Benchmark for C5H16N2O11S2U (P-1)

Volume. Calculations give 8.73 Å³/atom with r2SCAN+rVV10. Experiment gives 8.99 Å³/atom (150 K, diffraction).